SrTeO3 (C2/c): theory against experiment

### Volume
| source | value | notes |
|---|---|---|
| expt. | 18.33 Å³/atom | diffraction |
| r2SCANh | 18.86 Å³/atom | calculated |